First-principles data

| formula | symmetry | system | functional | remark | result | observed |
|---|---|---|---|---|---|---|
| Fe₂Pt₅Zn | I4/mmm | no spin | DFT (PBEsol) | - | electronic density of states near the Fermi level (within about 0.4 eV) 1.393 states/eV per atom; ΔE relative to the FM-initialized calculation 565.5 meV per Fe atom | - |
| Bi₂O₂Se (bismuth oxyselenide) | I4/mmm | - | r2SCAN meta-GGA | - | volume 19 Å³/atom | volume 18.49 Å³/atom (diffraction) |
| ordered Ba₀.₂₅Ca₀.₇₅S | P4/mmm | on the lattice of BaSr3S4 | r2SCAN meta-GGA | - | c33 58.30 GPa; c44 27.14 GPa; ν_VRH 0.173; longitudinal wave speed c_L in a polycrystal 4.943 km s⁻¹; polycrystalline transverse sound velocity 3.108 km s⁻¹; Debye temperature Θ_D from the average sound velocity 331.0 K | - |
| GdCu₂Ge₂ | I4/mmm | - | BEEF-vdW | - | electronic density of states near the Fermi level (within about 0.2 eV) 0.282 states/eV per atom; spin polarization near E_F -14.26 %; highest spin moment of any atom 6.751 μ_B | - |
| ordered Sc₂SiTe₀.₂₅Se₀.₇₅ | R3̄m | - | r2SCAN meta-GGA | - | formation enthalpy -1.3 eV/atom | - |
| WCo4Rh4 | Cm | -1% biaxial strain in the (100) plane | HSE06 hybrid DFT | - | total magnetic moment per atom 1.0 μB per atom | - |
| BaSr₂AlO₄F | I4/mcm | -2.4% biaxial strain in the (110) plane, other dimensions held | HSE06 hybrid DFT | - | calculated lowest direct bandgap 6.291 eV; m_h* (harmonic average over directions) 1.691 m_e; strain energy per atom 13.75 meV per atom; average in-plane stress (σ_xx + σ_yy)/2 (tensile > 0) -6.563 GPa | - |
| La₄PtSe₃ | Cmmm | +0.5% uniaxial strain along [010] | PET-OMAD-S (machine-learned potential) | - | volume 28 Å³/atom | - |
| Ag₂CdGeS₂Se₂ | Fmm2 | - | r2SCAN meta-GGA | - | formation enthalpy -0.4 eV/atom | - |
| Zr₂TiWN₄ | C2/m | - | SevenNet-l3i5 (machine-learned potential) | - | formation enthalpy -1.2 eV/atom | - |
| Mn2Pt5Co | P3m1 | - | DFT (PBEsol) | - | volume 14 Å³/atom | - |
| Rb₂MgGeS₄ | I4̄2m | - | DFT (PBEsol) | - | formation enthalpy -1.1 eV/atom | - |
| In₂BiP | P4̄m2 | - | DFT-LDA | - | formation enthalpy 0.0 eV/atom | - |
| SrVSbO₆ | P1̄ | P-1 order with 67% unlike pairs | HSE06 hybrid DFT | doubtful: it includes the strain energy of another functional's geometry | energy relative to the Cm ordering -3.181 meV per atom | - |
| α-P3N5 | C2/c | - | r2SCAN meta-GGA | - | calculated band gap 4.2 eV | P3N5 (amorphous): optical gap 5.1 eV (film, approximate value) |
| Ta₂RhAuCo₂Cd₂ | P4̄m2 | +3% biaxial strain in the (110) plane | PET-OMat-S (machine-learned potential) | - | strain energy per atom 22.12 meV per atom; average in-plane stress (σ_xx + σ_yy)/2 (tensile > 0) 7.239 GPa | - |
| GdSn3 | Pm-3m | - | DFT (PBEsol) | not the ground state | volume 25 Å³/atom | volume 25.46 Å³/atom (diffraction) |
| La2BiAs | P4/mmm | - | HSE06 hybrid DFT | - | formation enthalpy -1.5 eV/atom | - |
| LaAuCu₄ | F4̄3m | - | HSE06 hybrid DFT | - | calculated band gap 0.0 eV | - |
| MgRh₄CoGa₂ | P4/mmm | +1.2% shear strain between [001] and [110] | HSE06 hybrid DFT | - | calculated band gap 0.0 eV | - |
| Ba₂CdSe₂F₂ | P4̄m2 | - | HSE06 hybrid DFT | - | formation enthalpy -2.6 eV/atom | - |
| AlBN₂ | P3m1 | - | HSEsol | - | calculated lowest direct bandgap 6.464 eV; m_h* (harmonic average over directions) 0.773 m_e | - |
| RuFeZn₄ | Pmmm | - | DFT-LDA | - | electronic density of states near the Fermi level (within about 0.2 eV) 0.549 states/eV per atom; spin polarization near E_F -27.66 %; highest spin moment of any atom 1.847 μ_B; orbital magnetic moment of the most magnetic element 0.074 μ_B | - |
| MnGa₂ | P4/mmm | - | r2SCAN meta-GGA | - | theoretical density 6.615 g/cm3; ⟨d_NN⟩ 2.524 angstrom; lattice constant a 4.314 angstrom; unit-cell parameter c 2.622 angstrom; ⟨d⟩ from the Mn site to its 10 NNs 2.544 angstrom | - |
| C2H4Se2 | Pna21 | - | rVV10 | - | volume 15 Å³/atom | - |
| Cs2NaGaBr6 | Fm-3m | - | WC | doubtful | m_h* (harmonic average over directions) 1.171 m_e | - |
| SnWO₅ | C2 | - | optPBE-vdW | - | electron band mass 1.28 m_e | - |
| ordered GeSe₀.₂₅Te₀.₇₅ | Pm | +0.8% uniaxial strain along [100] | r2SCAN meta-GGA | - | m_h* (harmonic average over directions) 0.117 m_e | - |
| CoNiInSb | Pmma | +1.5% biaxial strain in the (100) plane | MACE-MPA-0 (machine-learned potential) | - | volume 18 Å³/atom | - |
| ZrAgZn | P6̄2m | +1.2% shear strain between [0001] and [1-100] | r2SCAN meta-GGA | - | electronic density of states near the Fermi level (within about 0.2 eV) 0.756 states/eV per atom; strain energy per atom 0.380 meV per atom; tangential stress 0.560 GPa | - |
| Mg₄AlSe₅ | I4/mmm | - | PET-OMAD-S (machine-learned potential) | without LO-TO splitting | top zone-centre optical mode 253 1/cm | - |
| NiGe (nickel monogermanide) | F4̄3m | - | BEEF-vdW | - | volume 19 Å³/atom | NiGe (Pnma): volume 13.40 Å³/atom (diffraction) |